Computed values

Compound & Space group & System & Method & Remark & Result & observed \\
\hline
La2Pd2O7 & Fd-3m, #227 & - & r²SCAN+rVV10 & - & computed electronic band gap 0.81 eV & - \\
MgAgAlSe3 & Cm, #8 & ε_[010] = -3%, uniaxial & r2SCAN & - & volume per atom 24.9 Å^3/atom & - \\
CuCoRhF6 & P312, #149 & - & AM05+U & doubtful & electron band mass 2.49 m_0 & - \\
ordered Ta0.2Nb0.8 & C2/m, #12 & - & PBEsol & - & volume per atom 17.5 Å^3/atom & - \\
InGaS3 & P61, #169 & ε_biax = +2% in the (0001) plane, all other strains zero & WC & - & computed smallest direct gap 2.013 eV & unstrained InGaS3 (P61): band gap 2.73 eV (imaging spectroscopic ellipsometry) \\
lithium zinc germanate & I-42m, #121 & - & OFR2 & - & computed smallest direct gap 3.102 eV & - \\
ordered ZrS1.5Se0.5 & Pm, #6 & - & HSE06+D3(BJ) & - & computed electronic band gap 1.43 eV & - \\
NbMoN2 & P-6m2 & - & GW (G0W0@PBEsol) & - & average DOS within approximately ±0.2 eV of the Fermi level 0.435 states/eV per atom; mean Fermi speed 4.998 10⁵ m/s & - \\
SnZnSi2O6 & R3 & - & N12-SX & - & computed electronic band gap 3.82 eV & - \\
PbSi4O9 & P-6c2, #188 & - & SevenNet-l3i5 (machine-learned potential) & - & heat of formation -2.51 eV/atom & - \\
LiVPO5 & Aem2 & - & HSE03 & - & magnetic moment 0.12 μB/atom & - \\
BaCaCdSb2 & Cmc21, #36 & - & r2SCAN & - & heat of formation -1.07 eV/atom & - \\